Calculated properties

We ran r²SCAN on NaMnSiO4 in Pnma and found that its highest spin moment of any atom is 3.770 μ_B.
We ran GGA-PBEsol on ordered Sc0.5In0.5N in R-3m and found that its E_f is -1.14 eV per atom.
We ran HSE on a 2D form of CdCl4Mn (-1% in-plane uniaxial strain perpendicular to the shortest lattice vector) and found that its ionization energy is 7.83 eV.
When NiPdSi2 in Pmc21 (uniaxial strain ∥ [100]: -1.6%) is calculated with GGA-PBEsol, the near-Fermi-level density of states (DOS, window half-width ≈ 0.2 eV) is 0.283 states/eV per atom and the longitudinal stress in uniaxial tension (+) or compression (−) is -1.483 GPa.
In experiments on unstrained Co3S2Sn2 (shandite, R-3m), the saturation moment per atom is 0.12 μB (single crystal, 5 K, VSM hysteresis loop with fit). When Co3S2Sn2 in R-3m (+1.5% biaxial strain parallel to (10-10)) is calculated with GGA-PBE, the net magnetization is 0.14 μB/atom.
When O14P4SrV2 in P-1 is calculated with GGA-PBEsol, the net magnetization is 0.19 μB/atom.
As measured, CuI (F-43m) has a band gap of 3.0 eV. When wurtzite copper monoiodide is calculated with GGA-PBE, the calculated direct gap Eg,dir is 1.159 eV.
We ran PBE+D3(BJ) on AsKNa2O4 in I-42m and found that its effective mass of electrons is 0.46 m_0.
When orthorhombic tridymite (silicon(IV) oxide) in C2221 (uniaxial strain ∥ [100]: -0.75%) is calculated with Tersoff (force field), the energy relative to the unstrained structure is 0.193 meV/atom and the longitudinal stress in uniaxial tension (+) or compression (−) is -0.533 GPa.
We ran GGA-PBE on LaIr3Si2 in P6/mmm and found that its unit cell dimension a is 5.657 Å, its lattice constant c is 3.690 Å, its density ρ is 12.53 g/cm^3, its avg. NN distance rNN is 2.598 Å, its shortest bond length from La to its first coordination sphere is 3.266 Å and its longest center-to-vertex distance in the La coordination polyhedron is 3.690 Å.
We ran GGA-PBEsol on BiCuI6K2 in Fm-3m and found that its density ρ is 4.707 g/cm^3, its avg. NN distance rNN is 3.062 Å, its unit cell dimension a is 11.62 Å and its average nearest-neighbor distance at the 6-coordinate Cu site is 2.764 Å.
Experimentally, MgZnO2 (alloy, P63mc) has a band gap of 4.5 eV (film). When MgZnO2 in P3m1 (-3% uniaxial strain along [11-20]) is calculated with PBE0, the calculated bandgap energy is 4.16 eV.
When Ge3HfO8 in Cmmm is calculated with GGA-PBE, the density ρ is 6.899 g/cm^3, the avg. NN distance rNN is 1.935 Å, the unit cell dimension a is 6.419 Å, the b lattice parameter is 6.540 Å, the lattice constant c is 6.013 Å and the average nearest-neighbor distance at the 6-coordinate Ge site is 1.938 Å.
When a sheet of In2Ga4Se3S3 (+6% uniaxial strain along a shortest lattice vector, other dimensions held) is calculated with GGA-PBE, the effective mass of electrons is 0.19 m_0.
When Sn9Si3O16 in C222 (+3% biaxial strain in the (001) plane, other dimensions held) is calculated with r²SCAN (remark: doubtful), the harmonic average of the effective mass of holes over crystal directions is 3.299 m_0.
When GaPSe4 in I-4 is calculated with revPBE+D3(BJ) (remark: doubtful: it relaxed to a cell whose proportions differ from the given one's by over 8%), the atomic volume is 24.3 Å3/atom.
When TaNiAl2 in I-4m2 is calculated with LDA, the atomic volume is 14.0 Å3/atom.
When TaNbO4 in Cmmm is calculated with PET-OMat-S (machine-learned potential), the atomic volume is 12.2 Å3/atom.
When a 2D form of ordered SnSe0.5S1.5 (biaxial strain ε∥ = +0.75%) is calculated with revPBE, the calculated direct gap Eg,dir is 1.349 eV.
We ran GFN1-xTB (tight binding) on PtS in P42/mmc (+1% biaxial strain in the (100) plane) and found that its energy relative to the unstrained structure is 1.700 meV/atom and its average in-plane stress (tensile positive) is 1.417 GPa.
We ran GGA-PBE on CsN6W2 in Fd-3m (external pressure of 7.5 GPa) and found that its atomic volume is 15.9 Å3/atom.
We ran GGA-PBE on indium gallium zinc oxide in R3m and found that its atomic volume is 12.1 Å3/atom.
We ran GGA-PBEsol on La2TiFeO6 in P4/mmm and found that its near-Fermi-level density of states (DOS, window half-width ≈ 0.2 eV) is 0.310 states/eV per atom, its spin polarisation of the electronic states near the Fermi level is -41.20 % and its highest spin moment of any atom is 3.004 μ_B.
As measured, SSeW (alloy, P63/mmc) has an optical gap of 1.77 eV (1 layer, micro-photoluminescence peak). When SSeW in R3m is calculated with PBE+D3(BJ), the calculated direct gap Eg,dir is 1.792 eV.
In the lab, BeTe (F-43m) shows a smallest direct gap of 4.2 eV. We ran HSE on B3 beryllium telluride and found that its calculated direct gap Eg,dir is 4.472 eV.
Experimentally, BrKO3 (R3m) has a volume of 16.95 Å³/atom (diffraction). We ran r²SCAN on BrKO3 in R3m and found that its atomic volume is 16.8 Å3/atom.
When Ca2AsCl in P3m1 (-1.5% biaxial strain in the (0001) plane) is calculated with PET-MAD-S 1.6 (machine-learned potential), the atomic volume is 29.3 Å3/atom.
When PbZnTe2 in P-6m2 (at 2 GPa) is calculated with PBE+D3(BJ), the relative volume variation is -9.237 %.
We ran PET-OMat-S (machine-learned potential) on GaSi3Zr2 in C2/m and found that its polycrystalline shear modulus in the Voigt-Reuss-Hill approximation is 76.10 GPa and its VRH Young's modulus is 186.6 GPa.
We ran GGA-PBE on CuMn6Pt5 in Pmmm (-0.8% biaxial strain parallel to (010)) (remark: doubtful) and found that its strain perpendicular to the (010) plane is 1.237 %.
When C4SiW3 in P-43m is calculated with PET-OMat-S (machine-learned potential) (remark: without LO-TO splitting), the highest-frequency Γ mode without LO–TO splitting is 726 cm^-1.
When NbRu2Ti in Fm-3m is calculated with GGA-PBE, the lowest optical phonon frequency at Γ (imaginary shown as negative) is 169.4 cm^-1.